| Formula | Space group | Functional | Remark | Result | observed |
|---|---|---|---|---|---|
| ThRu$_{2}$P$_{2}$ | Pnma, #62 | r²SCAN | - | average volume per atom 16.4 Å³/atom | - |
| NbBr$_{5}$ | P$\bar{1}$, #2 | r²SCAN+D4 | - | average volume per atom 31.8 Å³/atom | volume = 30.28 Å³/atom (215 K, diffraction) |
| CeTl | Cmcm, #63 | r²SCAN | - | enthalpy of formation -0.42 eV/atom | - |
| NpIn3 | Pm-3m | r²SCAN | - | average volume per atom 24.9 Å³/atom | - |
| rock salt SrS | - | r²SCAN+rVV10 | - | density 3.65 g cm⁻³; atomization energy per atom 5.00 eV/atom | density = 3.7 g/cm³ (NaCl type), cohesive energy = 218.4 kcal/mol (experimental atomization energy per formula unit) |
| RbGdSe2 | R-3m | r²SCAN | - | magnetic moment per atom 0.00 μB per atom | - |
| Tl$_{3}$GaF$_{6}$ | C2/m, #12 | HSE | - | calculated lowest direct bandgap 4.94 eV | - |
| MnSO$_{4}$ | Pmn2$_{1}$, #31 | r²SCAN+U | - | density 3.41 g cm⁻³; E$_{hull}$ (compound itself excluded from the hull) 10 meV/atom | MnSO4 (α, Cmcm): density = 3.47 g/cm³ (X-ray density, from lattice constants) |
| Na$_{2}$FeO$_{3}$ | P$\bar{1}$, #2 | r²SCAN+U | - | average volume per atom 10.8 Å³/atom | - |
| SrAs2S4 | P1 | HSE | - | calculated band gap E$_{g}$ 2.59 eV | - |
| TlZrTe$_{2}$ | P6$_{3}$/mmc, #194 | r²SCAN | - | average volume per atom 30.7 Å³/atom | - |
| BaP$_{3}$ | C2/m, #12 | r²SCAN | - | compression modulus 46 GPa | - |
| Li$_{4}$MnCrO$_{6}$ | C2, #5 | r²SCAN+U | the magnetic order is undecided | magnetic moment per atom 0.00 μB per atom | - |
| Ti$_{3}$Rh$_{2}$In$_{3}$ | P$\bar{6}$2m, #189 | r²SCAN | - | magnetic moment per atom 0.00 μB per atom | - |
| Li2PtAl | F-43m | r²SCAN | - | magnetic moment per atom 0.00 μB per atom | - |
| GaMoI2Br4 | Pmma | r²SCAN+U+rVV10 | - | enthalpy of formation -0.70 eV/atom | - |
| TlVCl$_{3}$ | P6$_{3}$/mmc, #194 | r²SCAN+rVV10 | - | enthalpy of formation -1.58 eV/atom | - |
| LaBiO$_{2}$Te | I4mm, #107 | HSE | - | calculated lowest direct bandgap 1.85 eV | - |
| LaHo3S6 | P21/m | r²SCAN | - | density 5.78 g cm⁻³; E$_{hull}$ (compound itself excluded from the hull) -12 meV/atom | - |
| CsCrF$_{3}$ | I4/mcm, #140 | r²SCAN+U | - | average volume per atom 16.9 Å³/atom | - |
| TlSr$_{2}$MnO$_{5}$ | Ima2, #46 | r²SCAN+U | - | magnetic moment per atom 0.00 μB per atom | - |
| TlBi$_{2}$O$_{4}$Br | P4/mmm, #123 | r²SCAN+rVV10 | - | average volume per atom 17.2 Å³/atom | - |
| CsGaF$_{4}$ | I4$_{1}$/a, #88 | r²SCAN | - | calculated lowest direct bandgap 6.86 eV | - |
| TcP | Pnma, #62 | r²SCAN | - | compression modulus 235 GPa | - |